Task: estimate the r2SCAN+D3(BJ) result for LuY2LaO6 (#156).
Answer: εs 20.3

Task: estimate the BEEF-vdW result for CaS (#194) (uniaxial [11-20] strain of +1%, laterally clamped).
Answer: calculated band gap Eg 2.77 eV
Experimentally, unstrained CaS (Fm-3m) has a band gap of 4.5 eV.

Task: estimate the GFN1-xTB (tight binding) result for hexagonal diamond Si.
Answer: lowest optical phonon frequency at Γ (imaginary shown as negative) 90.06 1/cm

Task: estimate the TPSSh result for H4NF (P63mc).
Answer: calculated band gap Eg 7.46 eV

Task: estimate the MS1 result for In5P3S3 (#25).
Answer: volume 27.2 Å3/atom

Task: estimate the WC result for MnCd2S3 (#186) (under biaxial strain of +3% in the (11-20) plane) (remark: not the ground state).
Answer: total magnetic moment per atom 0.83 μB per atom

Q: What does r2SCAN give for Al2Se2Te (#71)?
A: The mass density is 4.697 g/cc, the average nearest-neighbor distance is 2.573 angstrom, the unit-cell parameter a is 3.766 angstrom, the b-axis lattice constant is 5.217 angstrom, the unit cell dimension c is 12.22 angstrom and the average distance from the Al site to its 6 nearest neighbors is 2.645 angstrom.

Task: estimate the PBEsol+U result for NiNa2O2 (#164) (remark: doubtful).
Answer: lowest optical phonon frequency at Γ (imaginary shown as negative) 125.8 1/cm

Q: What does r2SCAN give for LiYSTe (P3m1)?
A: The directionally averaged hole effective mass (harmonic mean) is 0.408 m_e.

Task: estimate the HSE06 result for Al3PdIr2 (#123) (fixed Ir2PdGa3 cell).
Answer: calculated band gap Eg 0.00 eV

Task: estimate the HSE06 result for Ga12Ru3Fe (#38) ((001)-plane biaxial strain: +3.6%, cell clamped out of plane) (remark: without LO-TO splitting).
Answer: top zone-centre optical mode 314 1/cm

Task: estimate the r2SCAN result for IrFe3Sc2 (#166) (remark: doubtful).
Answer: lowest optical phonon frequency at Γ (imaginary shown as negative) 153.2 1/cm

Task: estimate the r2SCAN result for Hg2Mg2S3Se (#156) (fixed Mg2Cd2S3Se cell).
Answer: lowest optical phonon frequency at Γ (imaginary shown as negative) 20.97 1/cm

Task: estimate the PBEsol result for Cu2Ca2SiGe (#187).
Answer: lowest optical phonon frequency at Γ (imaginary shown as negative) 88.19 1/cm

Task: estimate the PBEsol result for ZnYGaSe2STe (P1) (remark: without LO-TO splitting).
Answer: top zone-centre optical mode 348 1/cm

Q: What does PBEsol give for Ba2CoO3 (Immm)?
A: The transverse acoustic velocity vT in polycrystalline form is 2.410 km/s and the elastic Debye temperature θD is 317.9 K.

Task: estimate the PET-OMAD-S+D3(BJ) (machine-learned potential) result for zincblende InSb (uniaxial [110] strain of +2%, laterally clamped).
Answer: energy relative to the unstrained structure 2.753 meV atom⁻¹ and uniaxial tensile stress (negative in compression) 1.420 GPa

Q: What does TASK give for Ga2Ge2TeS (#10)?
A: The me* is 0.13 m_e.

Task: estimate the HSE06 result for CuGeBi (#156).
Answer: lowest optical phonon frequency at Γ (imaginary shown as negative) 85.76 1/cm

Q: What does rVV10 give for WZrSe4 (#10) (fixed ZrTiSe4 cell)?
A: The calculated band gap Eg is 0.00 eV.

Q: What does HSE06 give for GeS2 (#92)?
A: The volume is 24.4 Å3/atom.
As measured, GeS2 (I-42d) has a volume of 22.88 Å³/atom (diffraction).

Q: What does LDA+SOC give for cubic perovskite SrFeO3 (Pm-3m) (+3% biaxial strain in the (110) plane, other dimensions held)?
A: The near-Fermi-level density of states (DOS, window half-width ≈ 0.2 eV) is 0.252 states/eV per atom, the maximum atom-resolved spin moment is 2.772 μ_B and the magnitude of the largest atomic orbital magnetic moment is 0.022 μ_B.
In experiments on unstrained SrFeO3 (perovskite, Pm-3m), the ordered moment is 2.7 μB (for Fe, 77 K, helical spin structure).

Task: estimate the DD-RSH-CAM result for ZrLa2MgO6 (#146).
Answer: calculated smallest direct gap 7.510 eV

Q: What does HLE17 give for B3N2As (#21)?
A: The me* is 0.38 m_e.